- WTiO$_{4}$ [Cmmm]: RPBE (remark: doubtful: it includes the strain energy of another functional's geometry) heat of formation -2.2 eV atom⁻¹
- Ge$_{2}$Y$_{2}$O$_{5}$ [P-3m1]: r2SCAN+rVV10 heat of formation -2.3 eV atom⁻¹
- C16 Zr2Ni [I4/mcm]: PBEsol (remark: doubtful: it includes the strain energy of another functional's geometry) heat of formation -0.3 eV atom⁻¹; vs measured: formation enthalpy -93.61 kJ/mol (298 K, direct synthesis calorimetry)
- GdNiGe$_{3}$ [P2/m]: PBE+U heat of formation -0.6 eV atom⁻¹
- Ta$_{2}$AuMg [Pmmm]: MACE-MPA-0 (machine-learned potential) heat of formation 0.1 eV atom⁻¹
- HoOs$_{2}$Pb$_{2}$ [I4/mmm]: PBEsol heat of formation 0.6 eV atom⁻¹
- In$_{5}$P$_{4}$Sb [I-4]: MACE-MPA-0 (machine-learned potential) heat of formation -0.2 eV atom⁻¹
- NaCu$_{2}$Br$_{3}$ [Cmcm]: MACE-MPA-0 (machine-learned potential) heat of formation -0.8 eV atom⁻¹